With WC, we obtain for chalcopyrite ZnSnAs2 a cell volume per atom of 25.1 Å3/atom. Measurements on ZnSnAs2 (I-42d) find a volume of 25.04 Å³/atom (diffraction).
With PET-OMat-S (machine-learned potential), we obtain for Co3Ni2Si10 (No. 71) an E_f of -0.43 eV per atom.
With PBE, we obtain for a freestanding sheet of WSeTe (+3% in-plane biaxial strain) (remark: without LO-TO splitting) a maximum zone-center phonon frequency (no LO-TO splitting) of 264 cm-1.
Calculations on CrFePtNi (Pmm2) (+0.75% biaxial strain in the (100) plane) with r2SCAN yield a maximum first-shell Fe–neighbour separation r_max of 2.842 Å and a strain component in the direction normal to (100) of -0.443 %.
With PBE, we obtain for MoN (No. 139) (remark: doubtful: it includes the strain energy of another functional's geometry) a ΔE relative to the NiAs-type structure of 249.6 meV/atom.
With LDA, we obtain for alpha-CsPbI3 (Pm-3m) (at 1 GPa) a cell volume per atom of 45.0 Å3/atom. In experiments on CsPbI3 (Pnma) at ambient pressure, the volume is 44.51 Å³/atom (295 K, diffraction).
Calculations on ordered W0.5Mo0.5Se2 (No. 187) with PBE0 yield a computed lowest direct band-gap energy E_dir of 2.497 eV. Measurements on W0.5Mo0.5Se2 (alloy, P63/mmc) find a smallest direct gap of 1.56 eV (optical absorption at room temperature).
With HSEsol, we obtain for ZrSn2PtSe8 (No. 12) (constrained to the ZrSn2PtS8 lattice) a computed lowest direct band-gap energy E_dir of 0.312 eV.
With PBE, we obtain for ordered AlP0.75As0.25 (No. 8) a longitudinal wave velocity of the polycrystalline aggregate of 7.223 km s⁻¹, a polycrystalline transverse sound velocity of 4.120 km s⁻¹ and a Debye temperature from elastic constants of 490.4 K.
Calculations on LuCrO3 (Pnma) with RPBE+U (remark: not the ground state) yield a net magnetization of 0.60 μB/atom.
With PBE, we obtain for ordered Cd0.25Zn0.75S0.5Te0.5 (No. 115) (under biaxial strain of -1.6% in the (001) plane) (remark: doubtful) a directionally averaged hole effective mass (harmonic mean) of 0.214 m_e.
With PBE, we obtain for WMo3O12 (Pm) (-1.5% biaxial strain in the (001) plane) an electron band mass of 0.71 m_e.